Computed values

Within rev-vdW-DF2, a neutral Te interstitial in Hf2SSe2Te in P3m1 (24-atom cell, from the pure elements) (remark: doubtful: it includes the strain energy of another functional's geometry) is found to have a ΔE$_f$ of 2.5 eV.

Within PBE, the (001) surface of high-temperature clinoenstatite (MgSiO3) in C2/c (5.0 Å film) is found to have a nearest-neighbor distance averaged over all atoms of 1.708 Å, an extent of the slab's atomic coordinates along the surface normal of 3.689 Å and a minimum interatomic distance of 1.610 Å.

Ge2SbGaTe5 in P3m1 was studied in rev-vdW-DF2, where its density of states within about 0.4 eV of the Fermi energy equals 0.390 states/eV per atom.

Within MACE-MPA-0 (machine-learned potential), Ta3AlCN3 in Pmm2 is found to have a formation energy of -0.8 eV/atom.

Within PET-OMat-S (machine-learned potential), ordered Hg$_{0.8}$Zn$_{0.2}$Se in R3m is found to have a bulk modulus B$_0$ of 43 GPa.

The (110) surface plane of Co$_2$Cu in I4/mmm (slab thickness = 7.2 Å) was studied in PET-OMat-S (machine-learned potential), where its E$_{surf}$ equals 2.2 J/m^2.

TiNbVN$_3$ in C2 was studied in PBEsol, where its density of states within about 0.4 eV of the Fermi energy equals 0.564 states/eV per atom.

Within r2SCAN, a neutral Ni-site vacancy in CoNiSi$_4$ in R$\bar{3}$m (24-atom cell, chemical potentials of the pure elements) (remark: doubtful: it includes the strain energy of another functional's geometry) is found to have a ΔE$_f$ of 2.9 eV.

As on the Se site (next to 3 W) in TaWSe$_4$ in P$\bar{6}$m2 (site fraction 1/16) was studied in vdW-DF2 (remark: doubtful), where its density of states within about 0.4 eV of the Fermi energy equals 0.501 states/eV per atom.

2H-Si$_{0.5}$Ge$_{0.5}$ was studied in PBE, where its mean atomic volume equals 22 Å³ per atom.

Within r2SCAN, the (11$\bar{2}$0) surface plane of BAlAsSb in R3m (slab thickness = 3.9 Å) is found to have a theoretical direct band gap of 1.585 eV.

As on the P site (site 7 of 8) in YTh$_3$P$_8$ in Pm (site fraction 1/16) was studied in r2SCAN, where its density of states within about 0.4 eV of the Fermi energy equals 0.368 states/eV per atom.

Within r2SCAN+D3(BJ), the (001) surface plane of ZnBi in Pbca (slab thickness = 8.3 Å) (remark: doubtful: it includes the strain energy of another functional's geometry) is found to have an E$_{surf}$ of 0.4 J/m^2.

Within LDA, a neutral Ag vacancy (next to 4 Ca and 8 Sn) in CaHfAg2Sn4 in P4/mmm (32-atom cell, from the pure elements) (remark: doubtful: it includes the strain energy of another functional's geometry) is found to have a ΔE$_f$ of 0.3 eV.

Within RPBE+D3, As on the Se site (site 2 of 4) in ordered GaTe$_{0.5}$Se$_{0.5}$ in P3m1 (doped with 25% arsenic) (remark: doubtful) is found to have a net magnetic moment of the simulation cell (spin only) of 0.066 μ_B and a max. atomic spin moment m$_s$ of 0.022 μ_B.

Sn on the Ti site in ordered Hf$_{0.5}$Ti$_{0.5}$N in P4/mmm (site fraction 1/8) was studied in r2SCAN, where its a-axis lattice constant equals 3.131 Å, its c equals 4.423 Å, its average nearest-neighbor distance at the 6-coordinate dopant site equals 2.205 Å and its volumetric strain based on volume per atom equals 1.939 %.

Sc2InAlN4 in C2/m was studied in PBE, where its a-axis lattice constant equals 10.33 Å, its b lattice parameter equals 3.174 Å, its c equals 5.517 Å, its density ρ equals 5.375 g/cm3, its nearest-neighbor distance averaged over all atoms equals 2.175 Å and its conventional-cell β equals 100.6 °.

Within PET-OMat-S (machine-learned potential), the (10$\bar{1}$0) surface plane of hcp Sr in P6$_3$/mmc (slab thickness = 10.9 Å) is found to have an E$_{surf}$ of 0.3 J/m^2.

Within PBE, the (110) surface plane of Si in Ia$\bar{3}$ (9.4 Å layer with hydrogen surface passivation) is found to have a centre-to-centre vertical distance between the film's highest and lowest atoms other than hydrogen of 9.146 Å and a shortest distance between non-H atoms of 2.316 Å.

A free-standing 2D crystal of 2H-MoTe$_2$ in P6$_3$/mmc (1L) was studied in LDA, where its electron affinity equals 4.0 eV. In experiments on MoTe2 (P63/mmc), the electron affinity is 4.14 eV (film, 5.6 nm, UPS valence edge combined with the Tauc gap).

Within LDA, As substituting for Se in Cd2SeTe in P-4m2 (1 in 8) (remark: doubtful) is found to have a net magnetic moment of the simulation cell (spin only) of 0.201 μ_B and a max. atomic spin moment m$_s$ of 0.052 μ_B.

Within PBEsol, AgAlSb$_4$O$_{12}$ in P2/m (remark: doubtful) is found to have a density of states within about 0.4 eV of the Fermi energy of 0.066 states/eV per atom.

Within MS2, the (100) surface plane of C54 TiGe$_2$ in Fddd (slab thickness = 7.5 Å) is found to have an E$_{vac}$ − E$_F$ of 4.1 eV.

Within PBE0, W on the Mo site in molybdenite (MoS$_2$) in P6$_3$/mmc (1-in-8 doping, with +1.5% equibiaxial strain parallel to (0001)) is found to have a theoretical max. energy gap near E$_F$ of 2.012 eV and a theoretical energy separation between the highest filled and lowest empty states of 2.012 eV.